crystal & symmetry & system & functional & computed minimum vertical band gap [eV] & experiment \\
\hline
barium triselenide & P-42$_{1}$m & at the lattice parameters of BaTe$_{3}$ & GGA-PBEsol & 0.924 & unstrained BaSe3 (P-421m): smallest direct gap 1.7 eV (powder, optical absorption edge) \\
P2Se & P21/m & -0.75% biaxial strain in the (001) plane & LDA & 0.480 & - \\